DFT results

We ran HSE on neutral Li in an interstitial position in BaAg2IrF8 (P2/m) (36 atoms/cell) and found that its net magnetic moment of the simulation cell (spin only) is 2 μ_B and its largest local magnetic moment (spin contribution) is 0.616 μ_B.
We ran rVV10 on NbWS2Te2 (Cm) and found that its average DOS within approximately ±0.4 eV of the Fermi level is 0.558 states/eV per atom.
We ran GGA-PBEsol on Ti4Ir3 (P63/m) and found that its average DOS within approximately ±0.4 eV of the Fermi level is 0.688 states/eV per atom.
When a neutral Ta-site vacancy (site 3 of 3) in Ta3TiV2C6 (P3m1) (48-atom simulation cell, with respect to the elemental phases) is calculated with MACE-MPA-0 (machine-learned potential), the energy of formation is 4.20 eV.
When the (100) surface of K2PtH4 (P42/mnm) (8.3 Å film) is calculated with HISS, the electron affinity χ is 1.40 eV.
When the laurionite-type SrHOI (010) surface (6.3 Å thick layer) is calculated with PBEsol+D3(BJ), the electron affinity χ is 1.34 eV.
When YCuW2O8 (P2/c) is calculated with HSE, the calculated maximum bandgap in the neighbourhood of the Fermi energy is 2.116 eV and the calculated occupied-unoccupied gap is 2.116 eV.
When double perovskite Ca2NiWO6 is calculated with r²SCAN, the largest local magnetic moment (spin contribution) is 1.685 μ_B. Measurements on it find an ordered moment of 1.94 μB (for Ni, at 10 K, by neutron diffraction, on a powder).
When Mo2C (P-31m) is calculated with HSE, the average DOS within approximately ±0.2 eV of the Fermi level is 0.503 states/eV per atom.
We ran WC on NaSr2Pb2B3N6 (Fmmm) and found that its volume is 15.3 Å3/atom.
We ran HSE on a (100) surface slab of Ru3CoAl4 (slab thickness ca. 8 Å, Miller indices {110} referred to the underlying cubic lattice) and found that its vacuum work function is 4.77 eV.
We ran HISS on the (100) surface of Fe8Zn (I4/mmm) (8.4 Å film) and found that its vacuum work function is 3.49 eV.